Calculated properties

orthorhombic KSbO₃ (potassium metaantimonate) (Pnma), (100)-plane biaxial strain: +2.4%; PBEsol (remark: doubtful: the gap is so narrow that the bands may be crossed or inverted); calculated direct gap Eg,dir 0.117 eV
InBAl2N4 (Pmm2); PBE0; calculated direct gap Eg,dir 2.604 eV
LiZnPS4 (I-4), -4.5% biaxial strain in the (001) plane, other dimensions held; PBE0@PBE; calculated direct gap Eg,dir 4.768 eV
trigonal TiSiC₂ (P3m1), (0001) plane strained biaxially by +2.4%, remaining dimensions unchanged; HSE06; calculated direct gap Eg,dir 1.761 eV
LaLuO3 (P3m1), -1.6% biaxial strain in the (0001) plane; HSE06@PBE; calculated direct gap Eg,dir 6.195 eV; vs experiment: LaLuO3 (Pnma): optical gap 5.6 eV (at an unstated temperature, on a single crystal)
orthorhombic AlPS₄ (aluminum thiophosphate) (I222), (001) plane strained biaxially by +2.4%, remaining dimensions unchanged; HSE06; calculated direct gap Eg,dir 3.788 eV
orthorhombic GeSnO₃ (Amm2); HSE06; calculated direct gap Eg,dir 3.855 eV
rock-salt NaF (Fm-3m), +1.5% biaxial strain in the (111) plane; HSEsol; calculated direct gap Eg,dir 8.237 eV; vs experiment: unstrained NaF (Fm-3m): band gap 11.5 eV